[r2SCAN meta-GGA] RbLi5Sb2 [R-3m]: theoretical minimum direct band gap = 1.12 eV
[r2SCAN meta-GGA] VO2(B): cell volume per atom = 11 Å^3/atom [experiment: volume = 11.42 Å³/atom (diffraction)]
[r2SCAN+rVV10] AuRbS [C2/c]: bulk modulus K = 12 GPa
[r2SCAN+D4] Hg7O6Cl2 [P-1]: enthalpy of formation = -0.5 eV per atom
[r2SCANh] RuCa2H4 [I4/mmm]: total magnetic moment per atom = 0.0 μB per atom
[r2SCAN meta-GGA] U2Li9S8 [R-3m]: enthalpy of formation = -1.6 eV per atom
[DFT (PBE)] AlNiTiLi [I-4m2]: cell volume per atom = 13 Å^3/atom
[r2SCAN+U, with Eu²⁺ and U = 5 eV] EuCO3 [P2_1/m]: bottom of the unoccupied 4f states (r2SCAN+U) = 12.9 eV, energy position of the topmost occupied 4f state from r²SCAN+U = 2.2 eV